How well do first-principles methods describe C15 ZrZn2?

Band gap: calculated: LDA+SOC 0.00 eV; optB88-vdW 0.00 eV; LDA (VWN) 0.00 eV; LAK 0.00 eV; r²SCAN 0.00 eV; PW91 0.00 eV; BLYP 0.00 eV; WC 0.00 eV; SCAN 0.00 eV; MS2 0.00 eV; PBE 0.00 eV; PBEsol 0.00 eV; LDA 0.00 eV; r2SCAN+SOC 0.00 eV | lab: 0 eV (a metal, no gap)
Melting point: calculated: r²SCAN 1375 K; PBEsol 1393 K | lab: 1453 K (quoted from phase-diagram compilations); 1454 K (fcc)
Net moment: calculated: HSE06 0.387 μB/atom; SCAN 0.363 μB/atom; r²SCAN 0.367 μB/atom; B3LYP 0.323 μB/atom; PBE 0.293 μB/atom; rVV10 0.273 μB/atom; PBE0 0.323 μB/atom; LDA 0.117 μB/atom; r2SCAN0 0.38 μB/atom; BLYP 0.257 μB/atom; r2SCAN+D3 0.363 μB/atom; PBEsol 0.267 μB/atom; LAK 0.39 μB/atom; MS2 0.33 μB/atom | lab: 0.04 μB (saturation moment per atom, ground state)
Formation energy: calculated: mBEEF -0.326 eV/atom; r2SCAN+D3 -0.383 eV/atom; r²SCAN -0.374 eV/atom; PET-OMat-S (machine-learned potential) -0.303 eV/atom; PBE+D3 -0.331 eV/atom; PBEsol -0.314 eV/atom; r2SCANh -0.384 eV/atom; HSE06 -0.331 eV/atom; LDA -0.364 eV/atom; PBE0 -0.334 eV/atom; WC -0.312 eV/atom; B3LYP -0.268 eV/atom; HSEsol -0.341 eV/atom; PBE -0.304 eV/atom | lab: -148 kJ/mol, or -0.512 eV/atom (formation enthalpy, 298 K)
Volume: calculated: WC 16.04 Å³/atom; LDA 15.46 Å³/atom; r²SCAN 16.52 Å³/atom; r2SCAN0 16.7 Å³/atom; PBEsol 16.07 Å³/atom; rVV10 17.09 Å³/atom; PBE0 16.84 Å³/atom; r2SCAN+D4 16.44 Å³/atom; PET-OMat-S (machine-learned potential) 16.96 Å³/atom; PBE 16.87 Å³/atom; SevenNet-0 (machine-learned potential) 16.99 Å³/atom; optB88-vdW 16.4 Å³/atom; r2SCAN+SOC 16.49 Å³/atom; HSE06 16.93 Å³/atom | lab: 16.86 Å³/atom (diffraction)
Density: calculated: r²SCAN 7.42 g/cm³; PBE 7.273 g/cm³; PBEsol 7.646 g/cm³ | lab: 7.16 g/cm³ (cubic)
Lattice constant a: calculated: rVV10 7.43 Å; MS2 7.294 Å; vdW-DF3-opt2 7.334 Å; vdW-DF-cx 7.302 Å; PBEsol 7.279 Å; HSE06 7.407 Å; LDA 7.195 Å; PBE0 7.394 Å; r²SCAN 7.345 Å; optB86b-vdW 7.335 Å; r2SCAN+D3 7.305 Å; revPBE+D3 7.246 Å; PBE 7.401 Å; revTPSS 7.289 Å | lab: 7.396 Å (MgCu2 (C15) type, at 35 at.% Zr); 7.396 Å (cubic, X-ray diffraction); 7.397 Å (diffraction)
Debye temperature: calculated: PBEsol 365.3 K; MACE-MPA-0 (machine-learned potential) 341.1 K; HSE06 405 K; r²SCAN 405 K; r2SCAN+D3 416 K; PBE 348.7 K; revPBE+D3 412 K; PBE0 411 K; SevenNet-0 (machine-learned potential) 259.8 K; PET-OMat-S (machine-learned potential) 356.5 K; optB86b-vdW 374 K; RPBE 370 K; optB88-vdW 361 K; LDA 375 K | lab: 327 K (cubic Laves, MgCu2 type, calorimetric, low-temperature heat capacity); 340 K (single crystal, calorimetric, T^3 term of the specific heat below 7 K)